Calculated properties

| crystal | symmetry | case | theory | remark | result | measured |
|---|---|---|---|---|---|---|
| CuIn | P4/mmm | started as Cmmm | DFT-r2SCAN | - | average DOS within approximately ±0.2 eV of the Fermi level 0.345 states/eV per atom; relative energy vs. the P4/mmm polymorph -0.12 meV per atom | - |
| LaSc | P4/mmm, #123 | under biaxial strain of -1% in the (001) plane | DFT-PBEsol | - | lattice parameter a 3.582 Å; lattice constant c 4.431 Å; calculated density 5.371 g/cm^3; mean nearest-neighbor separation 3.365 Å; d_min(La–first shell) 3.365 Å; maximum distance from La to its first-shell neighbors 3.582 Å | - |
| KLaSn2Se6 | P4/mmm | - | HSE03 | - | calculated energy band gap 0.0 eV | - |
| GaInPSb | Pmm2, #25 | - | DFT-PBEsol | - | calculated density 5.216 g/cm^3; mean nearest-neighbor separation 2.519 Å; lattice parameter a 4.186 Å; b-axis lattice constant 4.252 Å; lattice constant c 6.033 Å; average distance from the In site to its 4 nearest neighbors 2.665 Å | - |
| Nb2MoRu9 | P4/mmm | at 2 GPa | TPSS | - | average DOS within approximately ±0.4 eV of the Fermi level 1.020 states/eV per atom | - |
| PtS2 | P-3m1 | -1.6% uniaxial strain along [1-100] | PBE+D3(BJ) | - | strain energy E_s 2.390 meV per atom; σ_uniaxial (tensile > 0) -2.729 GPa | - |
| Ga2AlBN2As2 | P3m1 | - | RPBE+D3 | - | average DOS within approximately ±0.2 eV of the Fermi level 0.080 states/eV per atom | - |
| ScTaO4 | P-4m2, #115 | - | revPBE | doubtful: it includes the strain energy of another functional's geometry | E_form -2.8 eV atom⁻¹ | - |
| Cu2ZnSnO4 | P4mm | at 3 GPa | PBE+D3(BJ) | - | average DOS within approximately ±0.2 eV of the Fermi level 0.304 states/eV per atom | - |
| marcasite RuP2 | - | P = 12 GPa | DFT-PBE | - | V/N 14 Å^3/atom | RuP2 (Pnnm) at ambient pressure: volume 14.42 Å³/atom (diffraction) |
| Ba2FeTaO6 | P4/mmm, #123 | under biaxial strain of -3% in the (001) plane | vdW-DF-cx | not the ground state | magnetic moment per atom 0.4 Bohr magnetons per atom | - |
| VS2 | - | isolated sheet | DFT-PBEsol | - | work function φ 5.5 eV | - |
| TaSiC2 | P3m1, #156 | P3m1 ordering, 38% unlike pairs | DFT-PBE | - | V/N 12 Å^3/atom | - |
| GeSi2N4 | Pm, #6 | -1.5% uniaxial strain parallel to [010] | HSE06@PBE | - | calculated lowest direct band-gap energy E_dir 5.348 eV | - |
| TaVS5 | I4mm, #107 | P = 2 GPa | DFT-PBE | - | lattice parameter a 6.308 Å; lattice constant c 10.84 Å; calculated density 3.020 g/cm^3; mean nearest-neighbor separation 2.214 Å; d_min(Ta–first shell) 2.240 Å; maximum distance from Ta to its first-shell neighbors 2.341 Å | - |
| BaCaMgTeO6 | F-43m, #216 | with the lattice vectors of BaSrMgTeO6 | PBE+D3(BJ) | - | hole eff. mass (directional harmonic avg.) 1.146 m0 | - |
| Hf2Zr2TiN5 | I4mm, #107 | [001]–[110] shear strain: +1.2% | DFT (LDA) | - | average DOS within approximately ±0.2 eV of the Fermi level 0.355 states/eV per atom; strain energy E_s 0.614 meV per atom; tangential stress 1.517 GPa | - |
| MnFe2Ni3 | P2/m, #10 | (001) biaxial strain, ε_∥ = -2.25%, ε_⊥ = 0 | MEAM (force field) | - | strain energy E_s 15.88 meV per atom; average in-plane normal stress (+ tensile, − compressive) -10.41 GPa | - |
| ordered Ta0.5Nb0.5C | R-3m, #166 | - | DFT-PBEsol | - | average DOS within approximately ±0.4 eV of the Fermi level 0.325 states/eV per atom; relative energy vs. P3m1 ordering -1.398 meV per atom | - |
| LuScFe4O8 | C2/m | - | HSEsol | not the ground state | largest single-site spin moment (m_max) 3.729 μ_B | - |
| Sn2Pb3Si3 | R3m, #160 | - | DFT-PBE | doubtful: it includes the strain energy of another functional's geometry | E_form 0.3 eV atom⁻¹ | - |
| Ti6AlSiC4 | P-6m2, #187 | under biaxial strain of -2.25% in the (0001) plane | DFT-r2SCAN | - | calculated energy band gap 0.0 eV | - |
| SnGe4SiN8 | C2/m, #12 | - | DFT-HSE06 | - | calculated energy band gap 2.5 eV | - |
| CdZnSn2O6 | R3, #146 | - | DFT-r2SCAN | - | calculated energy band gap 1.9 eV | - |
| PbTaO3Se | Amm2, #38 | with the lattice vectors of PbRuO3Se | DFT-PBEsol | - | average DOS within approximately ±0.2 eV of the Fermi level 0.647 states/eV per atom | - |
| BaCuVF7 | C2, #5 | - | PBE+U | - | V/N 14 Å^3/atom | - |
| 4H-Ge | P63/mmc, #194 | P = 3 GPa | DFT (LDA) | - | V/N 21 Å^3/atom | Ge (Fd-3m) at ambient pressure: volume 22.64 Å³/atom (298 K, diffraction) |
| InSe | - | isolated sheet | DFT (LDA) | - | average in-plane Young's modulus of the sheet 25.12 N/m | - |
| TaCu | P4/mmm, #123 | - | DFT-PBE | - | lattice parameter a 2.798 Å; lattice constant c 3.877 Å; calculated density 13.38 g/cm^3; mean nearest-neighbor separation 2.770 Å | - |
| HfVP2 | Imm2, #44 | - | MACE-MPA-0 (machine-learned potential) | - | lowest optical phonon frequency at Γ (imaginary shown as negative) 139.8 cm^-1 | - |
| hexagonal close-packed Os | - | under biaxial strain of +1% in the (11-20) plane | DFT-PBEsol | without LO-TO splitting | highest phonon wavenumber at q = 0 (without LO–TO splitting) 211 cm^-1 | - |
| LiCu7O4 | C2/m, #12 | - | DFT-PBEsol | - | V/N 13 Å^3/atom | - |